Computed values

| Formula | Space group | System | Method | Cell volume per atom [Å³ per atom] | measured |
|---|---|---|---|---|---|
| FeRuSi4 | P4/mmm | 1 + 1 superlattice | DFT-LDA | 13.1 | - |
| rocksalt ZnO | - | - | PBEsol+D3(BJ) | 9.5 | ZnO (P63mc): volume 11.80 Å³/atom (diffraction) |